DFT results

- HfGe₂ (space group No. 63), -1.5% biaxial strain in the (001) plane: LDA density of states within about 0.2 eV of the Fermi level 0.270 states/eV per atom
- Cs₆Au₂IBr₃ (space group No. 5): GGA-PBEsol bulk modulus 11 GPa
- ZrZnBi (space group No. 139): HSE lowest optical phonon at the zone centre (negative if imaginary) 61.14 cm⁻¹
- ordered Ga₀.₈Al₀.₂Sb (space group No. 82): PET-OMAD-S (machine-learned potential) (remark: without LO-TO splitting) highest zone-center phonon 301 cm⁻¹
- Cs₂Ac₂SeS₃ (space group No. 6): HISS theoretical band gap 3.71 eV
- LiTlSSe (space group No. 24): HISS+SOC theoretical smallest direct gap 2.089 eV
- ilmenite-type MgGeO3 (space group R-3): PET-OMAD-S (machine-learned potential) volume 9.8 Å³ per atom; vs expt.: volume 9.67 Å³/atom (diffraction)
- IrRuO₄ (space group No. 65), 1 + 1 superlattice: SCAN+rVV10 formation energy -1.14 eV per atom
- PdPt₃Ag₂S₆ (space group No. 12): LMBJ (remark: doubtful) electron effective mass 0.36 electron masses
- B₄PAsSb₂ (space group No. 38): WC electron effective mass 0.31 electron masses
- ScLiGa₂ (space group No. 166): r²SCAN resistivity times mean free path, ρλ (in the basal plane) 20.44 10⁻¹⁶ Ω m², resistivity times mean free path, ρλ (along c) 17.52 10⁻¹⁶ Ω m²
- BaSc2ZnSe5 (space group I4/mcm): GGA-PBEsol volume 22.5 Å³ per atom
- AgPN₂ (space group No. 122), at 4 GPa: LDA theoretical band gap 2.20 eV
- TiAu₅ (space group No. 65): AM05 density of states within about 0.2 eV of the Fermi level 0.789 states/eV per atom, spin polarisation near the Fermi level 26.91 %, largest spin moment on one atom 0.441 μB
- ZnTlAlSe₂STe (space group No. 1): DD-r2SCANH theoretical band gap 1.77 eV
- RbCrSe₂ (space group No. 160): PET-OMat-S (machine-learned potential) (remark: without LO-TO splitting) highest zone-center phonon 248 cm⁻¹
- ZnInGaSe₄ (space group No. 82): HSE formation energy -0.75 eV per atom
- Sr₄PBiO (space group No. 107): r²SCAN formation energy -1.75 eV per atom
- Ga₂Al₂P₃Sb (space group No. 160): PET-MAD-S 1.6 (machine-learned potential) (remark: without LO-TO splitting) highest zone-center phonon 448 cm⁻¹
- Mn₆GaSn₂Si₃ (space group No. 65), at 8 GPa: GGA-PBEsol longest distance from Mn to its first shell of neighbours 2.782 Å, change in volume -5.953 %
- LuCuOTe (space group P4/nmm): HSE electron effective mass 1.24 electron masses
- RbCaCO₃F (space group No. 187): r2SCAN+D3(BJ) (remark: doubtful) hole mass (harmonic mean over directions) 1.583 m_e
- Hg₂Zn₃S₄Se (space group No. 44): DD-RSH-CAM theoretical band gap 1.80 eV
- Ca₃Bi₂Se₆ (space group No. 166): rVV10 formation energy -1.29 eV per atom